{"compound": "pyrolusite (MnO2)", "system": "transition: Néel", "method": "HSE06 fit to orders", "Curie-Weiss temperature from HSE06 energy mapping [K]": -149, "experiment": "Curie-Weiss temperature = -783 K (β (rutile), single crystal, Curie-Weiss fit above the Néel temperature, magnetic susceptibility)"}
{"compound": "CoFeSc2GaO7", "space_group": "P63mc", "system": "transition: Néel", "method": "HSE06 fit to orders", "Curie-Weiss temperature from HSE06 energy mapping [K]": -932}
{"compound": "CrSbO4", "space_group": "I41md", "system": "transition: Néel", "method": "HSE06 fit to orders", "Curie-Weiss temperature from HSE06 energy mapping [K]": -41}
{"compound": "trigonal MnSi2B2O8", "space_group": "P-3", "system": "transition: Néel", "method": "HSE06 fit to orders", "Curie-Weiss temperature from HSE06 energy mapping [K]": -3}
{"compound": "MnFeIn2O6", "space_group": "P-6m2", "system": "transition: Néel", "method": "HSE06 fit to orders", "Curie-Weiss temperature from HSE06 energy mapping [K]": -783}
{"compound": "Cs4MnFe3O8", "space_group": "P21/m", "system": "transition: Néel", "method": "HSE06 fit to orders", "Curie-Weiss temperature from HSE06 energy mapping [K]": -1080}
{"compound": "FeVO3", "space_group": "P-1", "system": "transition: Néel", "method": "HSE06 fit to orders", "Curie-Weiss temperature from HSE06 energy mapping [K]": -799}
{"compound": "K2La4Al3Nb2WO18", "space_group": "P-3", "system": "transition: Néel", "method": "HSE06 fit to orders", "Curie-Weiss temperature from HSE06 energy mapping [K]": -990}
{"compound": "rhombohedral V3Mg4O7", "space_group": "R-3", "system": "transition: Néel", "method": "HSE06 fit to orders", "Curie-Weiss temperature from HSE06 energy mapping [K]": -1330}
{"compound": "cubic CrFe3O6", "space_group": "Ia-3", "system": "transition: Néel", "method": "HSE06 fit to orders", "Curie-Weiss temperature from HSE06 energy mapping [K]": -499}
{"compound": "MnFe2O4", "space_group": "P3m1", "system": "transition: Néel", "method": "HSE06 fit to orders", "Curie-Weiss temperature from HSE06 energy mapping [K]": -1536, "experiment": "MnFe2O4 (spinel, Fd-3m): Curie-Weiss temperature = 580 K (polycrystal, magnetic susceptibility)"}
{"compound": "monoclinic ordered KBa3CrZr0.5Ti0.5Ru2O12", "space_group": "C2/m", "system": "transition: Néel", "method": "HSE06 fit to orders", "Curie-Weiss temperature from HSE06 energy mapping [K]": -771}
{"compound": "monoclinic NaTlRhMo2O15P3", "space_group": "P21/m", "system": "transition: Néel", "method": "HSE06 fit to orders", "Curie-Weiss temperature from HSE06 energy mapping [K]": -396}
{"compound": "FeAlRh2O6", "space_group": "P-6m2", "system": "transition: Néel", "method": "HSE06 fit to orders", "Curie-Weiss temperature from HSE06 energy mapping [K]": -1745}
{"compound": "trigonal ReTi2Sr3O9", "space_group": "P-3m1", "system": "transition: Néel", "method": "HSE06 fit to orders", "Curie-Weiss temperature from HSE06 energy mapping [K]": -584}
{"compound": "tetragonal MoFeO4", "space_group": "I41md", "system": "transition: Néel", "method": "HSE06 fit to orders", "Curie-Weiss temperature from HSE06 energy mapping [K]": -539}
{"compound": "cubic Mn5Zn3O8", "space_group": "I-43m", "system": "transition: Curie", "method": "HSE06 fit to orders", "Curie-Weiss temperature from HSE06 energy mapping [K]": -813}
{"compound": "monoclinic Fe6Ca5O14", "space_group": "Cm", "system": "transition: Néel", "method": "HSE06 fit to orders", "Curie-Weiss temperature from HSE06 energy mapping [K]": -781}
{"compound": "LiNiO2", "space_group": "I41/amd", "system": "transition: Néel", "method": "HSE06 fit to orders", "Curie-Weiss temperature from HSE06 energy mapping [K]": -1, "experiment": "LiNiO2 (R-3m): Curie-Weiss temperature = 29 K (with a little nickel in lithium's place, from the magnetic susceptibility, on a powder)"}
{"compound": "monoclinic SnFe2CuC2O4F12", "space_group": "C2/c", "system": "transition: Curie", "method": "HSE06 fit to orders", "Curie-Weiss temperature from HSE06 energy mapping [K]": -197}
{"compound": "monoclinic TiFe2O5", "space_group": "C2/m", "system": "transition: Néel", "method": "HSE06 fit to orders", "Curie-Weiss temperature from HSE06 energy mapping [K]": -929}
{"compound": "rhombohedral AlFeCu2O4", "space_group": "R-3m", "system": "transition: Néel", "method": "HSE06 fit to orders", "Curie-Weiss temperature from HSE06 energy mapping [K]": 100}
{"compound": "Mg5VO6", "space_group": "R-3m", "system": "transition: Néel", "method": "HSE06 fit to orders", "Curie-Weiss temperature from HSE06 energy mapping [K]": -1804}
{"compound": "orthorhombic H3O2Fe2As4F25", "space_group": "Pmc21", "system": "transition: Néel", "method": "HSE06 fit to orders", "Curie-Weiss temperature from HSE06 energy mapping [K]": -700}